DFT results

cubic Bi4Si3O12 (I-43d, no. 220) by HSE06+D3 => bulk modulus 73 GPa
rock-salt RbF (Fm-3m, no. 225) by r2SCANh => static permittivity 6.0 [experiment: static permittivity 5.99 (4.2 K)]
monoclinic RbAuCl4 (C2/c, no. 15) by DFT (PBEsol) => lattice constant a 12.310 Å, lattice constant b 5.853 Å, lattice constant c 9.915 Å, cell angle β 101.38 degrees [experiment: b = 5.902 Å (crystal structure determination, on the paper's own axes)]
pyrite-type OsSe2 by BEEF-vdW => lattice constant a 6.045 Å [experiment: a = 5.945 Å (pyrite type)]
Cu2SnS3 (Cc) by r2SCAN0 => volume 20.0 Å³ per atom [experiment: volume 20.06 Å³/atom (293 K, diffraction)]
rhombohedral KIO3 (R3m) by r2SCAN+rVV10 => volume 17.2 Å³ per atom [experiment: KIO3 (P1): volume 17.76 Å³/atom (diffraction)]
AgAuTe4 (P2/c) by PBE, Reuss's bound, as under hydrostatic pressure => bulk modulus 26 GPa [experiment: bulk modulus 41.1 GPa (low-pressure monoclinic P2/c, single crystal, 300 K, high-pressure XRD)]
orthorhombic BaSm2ZnO5 (Pnma, no. 62) by revPBE+D3 (remark: 4f levels left out) => computed band gap 3.10 eV
CaIrO3 (Cmcm) by revTPSS => energy of formation -1.68 eV per atom
monazite-type LaVO4 by optB88-vdW => energy of formation -3.29 eV per atom
triclinic LiAl(PO4)(OH) (P-1, no. 2) by HSEsol (remark: of the electrons alone, at long wavelengths) => refractive index 1.62, birefringence 0.0300 [experiment: refractive index 1.648 (at 589 nm, greatest principal value)]
Heusler Co2MnSi (Fm-3m) by DFT (PBEsol) => volume 10.8 Å³ per atom [experiment: volume 11.09 Å³/atom (diffraction)]
orthorhombic Ba3Ho2P4S16 (Pbcn, no. 60) by r2SCAN+D4 (remark: 4f levels left out) => computed least direct gap 2.73 eV
CdCl2-type FeCl2 by rev-vdW-DF2 => spin moment of Fe 3.46 μB [experiment: ordered moment 4.4 μB (hexagonal, for Fe, neutron diffraction)]
tetragonal SrWO4, with r2SCAN cell and atomic positions by CAM-B3LYP => computed band gap 9.29 eV
diamond-cubic Ge by PET-OMAD, Reuss's bound at 300 K, on a structure that the potential relaxed and DFT didn't => bulk modulus 61 GPa [experiment: bulk modulus 75 GPa (4-coordinated)]
monoclinic Pb7O4(BO3)Br3 (C2/c, no. 15) by hybrid DFT (HSE06) => volume 22.4 Å³ per atom [experiment: volume 21.17 Å³/atom (293 K, diffraction)]
InBr3 (C2/m) by rev-vdW-DF2 => volume 31.4 Å³ per atom [experiment: volume 30.33 Å³/atom (diffraction)]
orthorhombic Ba2BiInSe5 (Cmc21, no. 36), after r2SCAN+rVV10 structural relaxation by LC-ωPBE => computed least direct gap 6.54 eV
α-Hf by HSEsol => lattice constant a 3.189 Å, lattice constant c 5.024 Å [experiment: a = 3.188, c = 5.042 Å (α, hcp, 273 K)]
orthorhombic DyFeO3 by r2SCAN+D3 => lattice constant a 5.588 Å, lattice constant b 7.563 Å, lattice constant c 5.241 Å [experiment: a = 5.596, b = 7.629, c = 5.301 Å (293 K, diffraction, on the paper's own axes)]
In6S7 (P21/m) by B3LYP => lattice constant a 9.369 Å, lattice constant b 3.982 Å, lattice constant c 18.017 Å, cell angle β 102.65 degrees [experiment: a = 9.09, b = 3.887 Å (crystal structure determination, on the paper's own axes)]
orthorhombic AgVO2(IO3)2 (Pccn, no. 56), with r2SCAN cell and atomic positions by G0W0@r2SCAN => computed least direct gap 3.08 eV
orthorhombic BaTi4O9 (Pmmn, no. 59) by PBE0 => computed least direct gap 5.50 eV
half-Heusler TiNiSn by revPBE+D3 => lattice constant a 5.851 Å [experiment: a = 5.937 Å (diffraction)]
orthorhombic CrOCl (Pmmn, no. 59) by DFT (PBE) => energy of formation -1.60 eV per atom [experiment: formation enthalpy -139 kcal/mol, or -2.01 eV/atom]
fluorite-type CoSi2 (Fm-3m) by optB88-vdW => volume 12.9 Å³ per atom [experiment: volume 12.87 Å³/atom (diffraction)]
orthorhombic BaHo2ZnO5 (Pnma, no. 62) by revPBE+D3 => volume 13.7 Å³ per atom [experiment: volume 13.85 Å³/atom (diffraction)]
zinc-blende GaAs by r2SCAN+D3 => elastic constant C33 120 GPa, elastic constant C44 61.9 GPa, elastic constant C66 61.9 GPa [experiment: C44 59.4 GPa (zinc blende)]
CuAl2-type Mn2B by BEEF-vdW => energy of formation -0.39 eV per atom [experiment: formation enthalpy -91.6 kJ/mol (tetragonal, 298 K)]
tetragonal SnF4 (I4/mmm, no. 139) by BLYP => volume 16.9 Å³ per atom [experiment: volume 13.01 Å³/atom (diffraction)]
rutile CrO2 (P42/mnm, no. 136) by DFT (PBEsol) => spin moment of Cr 1.70 μB